First-principles data

## LaTaO4 (I41/a), +1.2% biaxial strain in the (001) plane
HSE06 results
remark: without LO-TO splitting
highest phonon wavenumber at q = 0 (without LO–TO splitting): 834 cm⁻¹
lab value: unstrained LaTaO4 (P21/c): highest zone-centre phonon = 832 cm⁻¹ (polycrystal, 97.5% dense, infrared reflectivity fit)

## Ba2CaO3 (C2/c)
r²SCAN results
remark: without LO-TO splitting
highest phonon wavenumber at q = 0 (without LO–TO splitting): 565 cm⁻¹

## B2Cd2Co3 (Cmmm)
r²SCAN results
remark: without LO-TO splitting
highest phonon wavenumber at q = 0 (without LO–TO splitting): 842 cm⁻¹

## Ca4OS3 (Pmn21), +3.6% shear strain between [100] and [010]
PET-MAD-S 1.6 (machine-learned potential) results
remark: without LO-TO splitting
highest phonon wavenumber at q = 0 (without LO–TO splitting): 375 cm⁻¹

## GeSi2 (Imma), +0.5% [010] uniaxial strain
r²SCAN results
remark: without LO-TO splitting
highest phonon wavenumber at q = 0 (without LO–TO splitting): 502 cm⁻¹

## As2Ga3In2P3 (R3m), under biaxial strain of +0.5% in the (11-20) plane
r²SCAN results
remark: without LO-TO splitting
highest phonon wavenumber at q = 0 (without LO–TO splitting): 365 cm⁻¹

## CoFeGaTi (F-43m)
HSEsol results
remark: without LO-TO splitting
highest phonon wavenumber at q = 0 (without LO–TO splitting): 312 cm⁻¹

## Tl3InP2Sb2 (C2)
GGA-PBEsol results
remark: without LO-TO splitting
highest phonon wavenumber at q = 0 (without LO–TO splitting): 296 cm⁻¹

## Cs2SSe4Ta2Te (P1)
PET-MAD-S 1.6 (machine-learned potential) results
remark: without LO-TO splitting
highest phonon wavenumber at q = 0 (without LO–TO splitting): 418 cm⁻¹

## rock-salt VC (Fm-3m), +2.25% shear strain between [110] and [001]
PET-OMat-S (machine-learned potential) results
remark: without LO-TO splitting
highest phonon wavenumber at q = 0 (without LO–TO splitting): 567 cm⁻¹

## Br6GaPbTl (P3)
GGA-PBEsol results
remark: without LO-TO splitting
highest phonon wavenumber at q = 0 (without LO–TO splitting): 182 cm⁻¹

## zincblende OZn
HISS results
remark: without LO-TO splitting
highest phonon wavenumber at q = 0 (without LO–TO splitting): 404 cm⁻¹
lab value: OZn (P63mc): highest zone-centre phonon = 552 cm⁻¹ (the silent B1 mode, at 10 K, by inelastic neutron scattering, on a single crystal)

## KBaSc2O6 (P4/mmm)
MACE-MPA-0 (machine-learned potential) results
remark: without LO-TO splitting
highest phonon wavenumber at q = 0 (without LO–TO splitting): 533 cm⁻¹

## YZrCu2Ge2 (P-6m2)
HSE06 results
remark: without LO-TO splitting
highest phonon wavenumber at q = 0 (without LO–TO splitting): 256 cm⁻¹

## HgInNiRh (F-43m), in the MgRhNiIn lattice
HSE06 results
remark: without LO-TO splitting
highest phonon wavenumber at q = 0 (without LO–TO splitting): 204 cm⁻¹

## O3Sr (Aea2), under +1.5% shear between [100] and [010]
r²SCAN results
remark: without LO-TO splitting
highest phonon wavenumber at q = 0 (without LO–TO splitting): 918 cm⁻¹